{"formula": "Rh2O3(II)-type Fe2O3", "sg": "Pbcn", "case": "-0.75% biaxial strain in the (100) plane", "xc": "HSE", "largest on-site spin moment [μB]": 4.258, "lab value": "unstrained Fe2O3 (α, R-3c): ordered moment = 4.9 μB (for Fe)"}
{"formula": "Nb2RuIrO8", "sg": "Imm2", "case": "+1% biaxial strain in the (001) plane", "xc": "HSE", "largest on-site spin moment [μB]": 0.811}
{"formula": "uranium oxysulfide", "sg": "P4/nmm, No. 129", "xc": "GGA-PBEsol", "remark": "doubtful: differences from other cells or methods may come from unequal k-meshes, smearings or other settings", "largest on-site spin moment [μB]": 1.554, "lab value": "ordered moment = 1.9 μB (for U, 4.2 K, neutron diffraction at liquid-helium temperature)"}
{"formula": "strontium manganese chloride SrMnCl4", "sg": "P2/m, No. 10", "case": "parallel spin configuration", "xc": "TM", "largest on-site spin moment [μB]": 4.488}